Calculated properties

GeO<sub>4</sub>Ti in Pmn2<sub>1</sub>, no. 31 | GLLB-SC | hole effective mass (harmonic mean over directions) 1.843 m_e
Cd<sub>2</sub>MgO<sub>4</sub>Sn in Amm2, no. 38, under uniaxial strain of -1% in the [010] direction | MACE-MPA-0+D3(BJ) (machine-learned potential) (remark: doubtful: it relaxed to a cell whose proportions differ from the given one's by over 8%) | strain energy 0.254 meV atom⁻¹ | uniaxial stress σ (positive in tension) -0.564 GPa
MgO<sub>3</sub>Zr in Cm, no. 8, biaxially strained by -2.4% in the (001) plane | PBE | strain energy 12.66 meV atom⁻¹ | ⟨σ<sub>∥</sub>⟩ (tension positive) -6.755 GPa
Re3MoO12 in P4/mmm | PET-OMat-S (machine-learned potential) | wavenumber of the lowest-lying optical phonon at the Brillouin zone centre (negative if imaginary) -63.73 cm⁻¹
CrLuO<sub>3</sub> in Pnma, no. 62 | PBE (remark: not the ground state) | calculated E<sub>g</sub> 1.30 eV
AlTa in P4/mmm, no. 123, under uniaxial strain of +1% in the [001] direction | rSCAN | volume 16.7 Å^3/atom
VHfTaS6 in P3m1, on the lattice of VHfTaSe6 | LDA | density of states within about 0.2 eV of the Fermi energy 0.426 states/eV per atom | DOS spin polarization near E<sub>F</sub> 45.86 % | maximum spin magnetic moment on a single atom 1.056 μB
HgS<sub>2</sub>Zn in Cm, no. 8, biaxially strained by -0.75% in the (010) plane | r2SCAN | maximum first-shell bond length around sulfur 2.553 Å | lattice strain Δd/d<sub>0</sub> of the (010) planes 0.803 %
AlO<sub>4</sub>Ta in I4<sub>1</sub>md, no. 109 | HSE06@PBE | calculated E<sub>g</sub> 4.57 eV
GePb<sub>3</sub>Sn in Cm, no. 8 | MACE-MPA-0 (machine-learned potential) | ΔE<sub>f</sub> 0.25 eV per atom
Be<sub>2</sub>Cd<sub>3</sub>O<sub>6</sub>Zn in P1, no. 1 | SevenNet-0+D3(BJ) (machine-learned potential) | B<sub>0</sub> 122 GPa
rhombohedral BaO<sub>3</sub>Ti, under uniaxial strain of -3% in the [0001] direction | PBEsol | a 5.673 Å | c lattice constant 6.736 Å | calculated density 6.186 g/cm³ | average nearest-neighbour interatomic distance 2.066 Å | min. O–1NN distance 1.899 Å | maximum first-shell bond length around oxygen 1.899 Å; vs expt.: unstrained BaO3Ti (P4mm): density 5.9 g/cm³ (single crystal, given as specific gravity); unstrained BaO3Ti (R3m): a = 5.655, c = 6.953 Å (diffraction)